DFT-r2SCAN gives monoclinic As3Fe5La in No. 11 a mean atomic volume of 16.1 A^3/atom.
DFT-r2SCAN gives rhombohedral Mo6PbSe8 in No. 148 a mean atomic volume of 21.6 A^3/atom.
r2SCAN+rVV10 gives monoclinic CsCuSe3 in No. 15 a mean atomic volume of 28.7 A^3/atom.
DFT-r2SCAN predicts that trigonal LiNaS4Ta2 in No. 164 has a mean atomic volume of 16.6 A^3/atom.
DFT-r2SCAN predicts that elpasolite AlF6NaRb2 in No. 225 has a mean atomic volume of 14.2 A^3/atom.
When H2Mg (P42/mnm) is measured, the volume is 10.27 Å³/atom (diffraction). r2SCANh predicts that α-H2Mg has a mean atomic volume of 10.0 A^3/atom.
DFT-r2SCAN predicts that hexagonal CsKPd in No. 194 has a mean atomic volume of 37.1 A^3/atom.
DFT-r2SCAN gives orthorhombic Al4CeIr in No. 63 a mean atomic volume of 18.9 A^3/atom.
r2SCAN+U gives cubic F6PbV in No. 225 a mean atomic volume of 19.8 A^3/atom.
r2SCAN+rVV10 gives Cs3MgBr4Cl in I4/mcm a mean atomic volume of 37.5 A^3/atom.
When CuF2 (P21/c) is measured, the volume is 11.45 Å³/atom (diffraction). DFT-HSE06 predicts that monoclinic CuF2 in P21/c has a mean atomic volume of 11.8 A^3/atom.
r2SCAN+D4 gives hexagonal Sb2Te in P-3m1 a mean atomic volume of 32.0 A^3/atom.